{"formula": "Ni₃CdCs₄F₁₂", "sg": "R3̄m", "case": "biaxially strained by +2.4% in the (0001) plane", "xc": "r²SCAN", "relative change in the (0001) interplanar spacing [%]": -1.690}
{"formula": "W₂ZnMgO₈", "sg": "P2", "xc": "r²SCAN", "hole effective mass (harmonic mean over directions) [m₀]": 2.368}
{"formula": "tetragonal rutile vanadium dioxide", "xc": "DFT-LDA", "near-Fermi-level density of states (DOS, window half-width ≈ 0.2 eV) [states/eV per atom]": 0.777}
{"formula": "marcasite-type ruthenium diarsenide", "case": "under uniaxial strain of +1.5% in the [010] direction", "xc": "r²SCAN", "volume [Å3/atom]": 17.0, "experimental value": "unstrained RuAs2 (Pnnm): volume 16.61 Å³/atom (diffraction)"}
{"formula": "stannite Cu2HgGeS4", "sg": "I-42m", "case": "+0.75% biaxial strain in the (001) plane", "xc": "GGA-PBEsol", "remark": "without LO-TO splitting", "highest optical phonon frequency at Γ [1/cm]": 364}
{"formula": "full-Heusler GaCo₂Mn", "xc": "PET-OMat-S (machine-learned potential)", "longitudinal wave speed cL in a polycrystal [km s⁻¹]": 6.179, "speed of sound (shear waves, polycrystal) [km s⁻¹]": 3.406, "elastic-constant Debye temperature TD [K]": 500.4, "experimental value": "Debye temperature 360 K (L21 full Heusler, single crystal, calorimetric, specific heat)"}
{"formula": "cubic perovskite sodium tantalate", "case": "under uniaxial strain of +1.5% in the [001] direction", "xc": "GGA-PBE", "volume [Å3/atom]": 12.8, "experimental value": "unstrained NaTaO3 (Pm-3m): volume 12.15 Å³/atom (diffraction)"}
{"formula": "greenockite (cadmium sulfide)", "case": "under uniaxial strain of -1.6% in the [112̄0] direction", "xc": "GGA-PBEsol", "theoretical minimum vertical band gap [eV]": 1.037, "experimental value": "unstrained CdS (hexagonal, P63mc): band gap 2.42 eV"}
{"formula": "Ga₃InTe₂Se₂", "sg": "P3m1", "xc": "PET-OMat-S+D3(BJ) (machine-learned potential)", "polycrystalline shear modulus in the Voigt-Reuss-Hill approximation [GPa]": 16.02, "aggregate Young's modulus Y (VRH) [GPa]": 39.69, "elastic tensor component C11 [GPa]": 71.04, "elastic tensor component C12 [GPa]": 22.39, "elastic tensor component C13 [GPa]": 11.78, "elastic tensor component C33 [GPa]": 25.66}
{"formula": "Ti4Si3Ge", "sg": "Fmmm", "case": "-2.4% uniaxial strain along [001]", "xc": "r²SCAN", "unit cell dimension a [Å]": 7.341, "lattice parameter b [Å]": 7.640, "lattice parameter c [Å]": 8.386, "crystal density [g/cm³]": 4.919, "average nearest-neighbor distance [Å]": 2.649, "smallest first-neighbour distance of germanium [Å]": 2.649}
{"formula": "Zr₃HfO₈", "sg": "Pmm2", "case": "+1.6% biaxial strain in (100), no Poisson relaxation", "xc": "PET-MAD-S 1.6+D3(BJ) (machine-learned potential)", "min. optical phonon freq. at Γ (imag. as negative) [1/cm]": -50.96}
{"formula": "Co₅La", "sg": "Cccm", "case": "under uniaxial strain of -2.4% in the [010] direction", "xc": "CHGNet 0.3.0 (machine-learned potential)", "energy difference ΔE with respect to the unstrained lattice [meV/atom]": 2.562, "uniaxial normal stress (compression negative) [GPa]": -2.343}
{"formula": "GeSnSe₄", "case": "atomically thin sheet", "xc": "DFT-LDA", "remark": "doubtful: the gap is so narrow that the bands may be inverted", "me* [m₀]": 0.40}
{"formula": "ScAlN2", "sg": "Pmmn", "xc": "PET-MAD-S 1.6 (machine-learned potential)", "volume [Å3/atom]": 9.8}
{"formula": "scheelite-type silver perrhenate", "case": "biaxially strained by +3.6% in the (100) plane", "xc": "GGA-PBEsol", "energy difference ΔE with respect to the unstrained lattice [meV/atom]": 5.899, "direction-averaged in-plane stress σip (positive for tension) [GPa]": 1.884}
{"formula": "BiSb₃Se₃Te₃", "sg": "R3m", "xc": "PBE+D3(BJ)", "unit cell dimension a [Å]": 4.179, "lattice parameter c [Å]": 58.10, "crystal density [g/cm³]": 6.769, "average nearest-neighbor distance [Å]": 2.947, "smallest first-neighbour distance of selenium [Å]": 2.822, "maximum first-shell bond length around selenium [Å]": 3.074}